Calculated properties

At the HSE06 hybrid DFT level, Cs1 Sc1 Se2 in R-3m shows a calculated least direct gap of 2.93 eV and a calculated band gap with spin-orbit coupling of 2.01 eV.

According to HSE06 hybrid DFT, Nd2 O4 Pt1 in Cmce (remark: 4f levels left out) has a calculated least direct gap of 2.12 eV and a calculated band gap with spin-orbit coupling of 1.96 eV.

According to HSE06 hybrid DFT, wurtz-kesterite Cu2ZnGeS4 has a calculated least direct gap of 2.05 eV and a calculated band gap with spin-orbit coupling of 2.05 eV. Experiment gives Cu2ZnGeS4 (orthorhombic, Pmn21) a band gap of 2.04 eV. Experiment gives Cu2ZnGeS4 (Pmn21) a smallest direct gap of 2.38 eV (300 K, electrolyte electroreflectance).

According to HSE06 hybrid DFT, Cr2 O8 Pt1 in P-3 has a calculated least direct gap of 2.61 eV.